Calculated properties

crystal, space group, system, theory, remark, result, observed
trigonal Ga2Ag2LaSr, P-3m1, -, GGA-PBEsol, -, wavenumber of the lowest-lying optical phonon at the Brillouin zone centre (negative if imaginary) 66.94 cm-1, -
Th3P4-type Hf3N4, -, uniaxial strain ε = -1.5% along [110], HSE, -, calculated lowest direct bandgap 1.906 eV, unstrained Hf3N4 (I-43d): band gap 2.05 eV (soft X-ray absorption and emission spectroscopy)
SrZnC2O6, R-3, +1.5% biaxial strain in the (10-10) plane, r²SCAN+D3(BJ), -, calculated VBM–CBM gap 4.67 eV, -
Rh10ZnCd, I4/mmm, -, DFT-LDA, doubtful: it includes the strain energy of another functional's geometry, E_form 0.00 eV per atom, -
rhombohedral ZnK4Sb2, R-3m, -, PET-OMAD-S+D3(BJ) (machine-learned potential), -, volume 38.5 Å³ per atom, -
trigonal Hf6N2O, P-31m, lattice fixed to that of Ti6N2O, BLYP, -, calculated VBM–CBM gap 0.00 eV, -
orthorhombic Mg2BaSb2, Fddd, -, DFT-LDA, -, volume 31.3 Å³ per atom, Mg2BaSb2 (P-3m1): volume 31.92 Å³/atom (diffraction)
orthorhombic ordered In0.5Ga0.25Al0.25P, Amm2, -, r²SCAN, -, volume 22.9 Å³ per atom, -
hexagonal SnAgBa, P-6m2, -, WC, -, mean Fermi velocity ⟨vF⟩ 5.526 10⁵ m/s, -
FrKI2, R-3m, -1.5% biaxial strain in the (0001) plane, GGA-PBEsol, -, ΔE vs. the undeformed cell 0.821 meV atom⁻¹; mean in-plane stress σ∥ (positive = tensile) -0.178 GPa, -
triclinic Pb5SnC4Ge2, P1, -, DFT-LDA, -, average DOS within approximately ±0.4 eV of the Fermi level 0.120 states/eV per atom; mixing energy relative to Pb3C2Ge and Sn3C2Ge in the Imm2 structure 1.008 meV atom⁻¹, -
tetragonal RuS2, P4_2/mnm, -, r²SCAN, -, calculated density 5.274 g cm⁻³; mean NN distance 2.321 Å; cell parameter a 5.341 Å; unit-cell parameter c 3.646 Å; average distance from the S site to its 3 nearest neighbors 2.329 Å, "RuS2 (laurite, Pa-3): density 6.248 g/cm³ (X-ray density)"